| crystal | space group | method | remark | formation energy per atom [eV per atom] | experimental value |
|---|---|---|---|---|---|
| TiS2 | C2/m | vdW-DF2 | - | -1.34 | TiS2 (P-3m1): formation enthalpy = -407 kJ/mol (powder, thermochemical tables of Kubaschewski et al.) |
| Au4AgSn | C2/m | MS1 | doubtful: it includes the strain energy of another functional's geometry | -0.08 | - |
| Pt2Ag | I4/mmm | vdW-DF-cx | - | 0.03 | - |
| Ni3Ga | Fm-3m | r2SCAN | - | -0.24 | - |
| Ge2C3 | Imma | rVV10 | - | 0.56 | - |
| MoNi3 | Pmmm | optB88-vdW | - | -0.03 | - |
| YTiTaO6 | P42nm | SCAN | doubtful: it includes the strain energy of another functional's geometry | -3.45 | - |
| Hf3Zr2WN6 | P3m1 | PBEsol | - | -1.53 | - |
| InB6As3Sb4 | R3m | r2SCAN | - | 0.22 | - |
| LiAgHgSiSe4 | Pc | SevenNet-l3i5 (machine-learned potential) | - | -0.51 | - |
| ZrNbSi | P-62m | r2SCAN | - | -0.71 | - |
| Mg3YTe4 | Cmmm | PET-OMat-S (machine-learned potential) | - | -0.93 | - |
| HgZn3Se4 | I-42m | PBEsol | - | -0.54 | - |
| Mg2Ni2Ga3 | C2/m | PET-OMat-S (machine-learned potential) | - | -0.35 | - |
| TaReTe4 | Pmmn | PET-OMat-S (machine-learned potential) | doubtful: it includes the strain energy of another functional's geometry | -0.17 | - |
| MnCu4S5 | I-4 | PBEsol | - | -0.34 | - |
| Au2AgSn4 | R-3m | PET-MAD-S 1.6 (machine-learned potential) | - | -0.05 | - |
| Rb4Mg2SnSi | Amm2 | r2SCAN | - | -0.12 | - |
| Cu7Fe | Fm-3m | MS-PBEl | not the ground state; doubtful: it includes the strain energy of another functional's geometry | 0.09 | - |
| Li2MgCdBi2 | P-4m2 | PBEsol | - | -0.34 | - |
| CsRbAgBi | P21/m | vdW-DF3-opt2 | doubtful: it includes the strain energy of another functional's geometry | -0.35 | - |
| TaVW6S12Se4 | Imm2 | r²SCAN+D3(BJ) | doubtful: it includes the strain energy of another functional's geometry | -0.93 | - |
| ZrTi2Mo | P4/mmm | HSE06 | doubtful: it includes the strain energy of another functional's geometry | 0.02 | - |
| Be3Hg5S7Se | P3m1 | PBEsol | - | -0.37 | - |